{"formula": "pentacopper silicide", "sg": "P-62m", "xc": "MACE-MPA-0 (machine-learned potential)", "cell volume per atom [Å³ per atom]": 11.9}
{"formula": "Sn2NbVO8F2", "sg": "Cm", "xc": "PBEsol", "cell volume per atom [Å³ per atom]": 16.1}
{"formula": "HfZr2Pt4Ge4", "sg": "Immm", "xc": "r2SCAN+rVV10", "cell volume per atom [Å³ per atom]": 17.0}
{"formula": "zirconium telluride Zr5Te4", "sg": "I4/m", "case": "biaxially strained by -3% in the (001) plane", "xc": "r²SCAN", "cell volume per atom [Å³ per atom]": 24.5, "experiment": "unstrained Zr5Te4 (I4/m): volume 24.74 Å³/atom (293 K, diffraction)"}
{"formula": "copper selenide Cu3Se2", "sg": "R32", "case": "under 8 GPa pressure", "xc": "PBEsol", "cell volume per atom [Å³ per atom]": 15.0, "experiment": "Cu3Se2 (P-421m) at ambient pressure: volume 17.56 Å³/atom (diffraction)"}
{"formula": "gold silicide Au5Si", "sg": "Amm2", "xc": "PBEsol", "cell volume per atom [Å³ per atom]": 16.7}
{"formula": "BaSrCu2Si2", "sg": "P-6m2", "xc": "r²SCAN", "cell volume per atom [Å³ per atom]": 23.8}
{"formula": "AgGaS2", "sg": "R-3m", "xc": "r²SCAN", "cell volume per atom [Å³ per atom]": 17.7, "experiment": "AgGaS2 (I-42d): volume 21.30 Å³/atom (diffraction)"}
{"formula": "barium gallium niobium oxide Ba2GaNbO6", "sg": "P4/mmm", "xc": "r2SCAN+D3(BJ)-ATM", "cell volume per atom [Å³ per atom]": 13.2}
{"formula": "B2 Ge1 Nb4 Se1", "sg": "P-6m2", "xc": "r²SCAN", "cell volume per atom [Å³ per atom]": 15.0}
{"formula": "ordered In0.75Al0.25Sb", "sg": "Pmm2", "xc": "HSE06", "cell volume per atom [Å³ per atom]": 33.5}
{"formula": "Sc3Te2S2", "sg": "C2/m", "xc": "MACE-MPA-0 (machine-learned potential)", "cell volume per atom [Å³ per atom]": 24.0}